Computed values

Q: What does PBEsol give for Pb2AlNbO6 (Amm2)?
A: The ΔH_f is -2.21 eV per atom.

Task: estimate the revPBE+D3(BJ) result for hexagonal CdSe (#194).
Answer: ΔH_f -0.47 eV per atom
Experiment gives CdSe (α (hexagonal), P63mc) a formation enthalpy of -136 kJ/mol (298 K).

Q: What does MACE-MPA-0 (machine-learned potential) give for NbMoS3Se (P3m1) (remark: doubtful: it includes the strain energy of another functional's geometry)?
A: The ΔH_f is -0.85 eV per atom.

Task: estimate the r²SCAN result for hexagonal SnGaMn6 (#187) (remark: doubtful: it includes the strain energy of another functional's geometry).
Answer: ΔH_f 0.20 eV per atom

Q: What does revPBE give for hexagonal GaLi2 (#194)?
A: The ΔH_f is -0.19 eV per atom.
As measured, GaLi2 (Cmcm) has a formation enthalpy of -73.8 kJ/mol (by direct reaction calorimetry).

Task: estimate the RPBE result for Pb2HfSnO6 (Pmm2) (remark: doubtful: it includes the strain energy of another functional's geometry).
Answer: ΔH_f -1.79 eV per atom

Task: estimate the PBE result for monoclinic PtPdGeSi (#6) (remark: doubtful: it includes the strain energy of another functional's geometry).
Answer: ΔH_f -0.52 eV per atom

Task: estimate the optB88-vdW result for LuGaAl2O6 (C2/m) (remark: doubtful: it includes the strain energy of another functional's geometry).
Answer: ΔH_f -3.14 eV per atom

Q: What does PBE+U give for rhombohedral Mn3Co2SbO8 (#166)?
A: The ΔH_f is -1.81 eV per atom.

Q: What does LDA give for BaGeO3 (P63/mmc) (remark: doubtful: it includes the strain energy of another functional's geometry)?
A: The ΔH_f is -2.51 eV per atom.

Q: What does SevenNet-l3i5 (machine-learned potential) give for orthorhombic ordered Hf0.5ZrTi0.5N (#38)?
A: The ΔH_f is -1.27 eV per atom.

Task: estimate the PBEsol result for hexagonal Pt6GeSi2 (#189).
Answer: ΔH_f -0.56 eV per atom

Q: What does PET-MAD-S 1.6+D3(BJ) (machine-learned potential) give for rhombohedral ordered MgSe0.25Te0.75 (#160)?
A: The ΔH_f is -1.15 eV per atom.

Task: estimate the PBE+U result for hexagonal Ni4GdC (#191).
Answer: ΔH_f -0.23 eV per atom

Task: estimate the vdW-DF2 result for monoclinic ordered Si0.875Ge0.125 (#8) (remark: doubtful: it includes the strain energy of another functional's geometry).
Answer: ΔH_f 0.08 eV per atom

Q: What does PBEsol give for trigonal Sn3LaSrLiO9 (#156) (remark: doubtful: it includes the strain energy of another functional's geometry)?
A: The ΔH_f is -2.13 eV per atom.